## spinel MoAg2O4, based on the r2SCAN crystal structure
r2SCAN with independent particles and HSE06's gap results
electronic permittivity: 4.81

## alpha-KNO3 (Pnma)
PBE0 results
electronic permittivity: 1.98

## NaCl-type NaBr
HSE results
electronic permittivity: 2.69
observed: electronic permittivity 2.62 (NaCl type)

## monoclinic Ti2La2O7
GGA-PBE results
electronic permittivity: 5.53

## HoFeO3 (Pnma)
B3LYP results
electronic permittivity: 5.28

## chalcopyrite CdGeP2 (I-42d)
GGA-PBE results
electronic permittivity: 13.0
observed: electronic permittivity 9.85 (chalcopyrite)

## Cr2CdS4 thiospinel
PBEsol+U results
remark: on the crystal relaxed again in that
electronic permittivity: 8.91
observed: electronic permittivity 7.6 (polycrystal, 295 K, far-infrared spectra)

## inverse spinel Ga2CoO4 (Imma)
B3LYP results
electronic permittivity: 3.99

## ScGdO3 (Pnma)
PBE+D3 results
electronic permittivity: 4.99

## Cr2Ba3O8 (R-3m)
PBE+U results
electronic permittivity: 4.72

## cubic WNa2O4
B3LYP results
electronic permittivity: 2.63

## Ti5BaO11 (P21/c)
PBE0 results
electronic permittivity: 4.87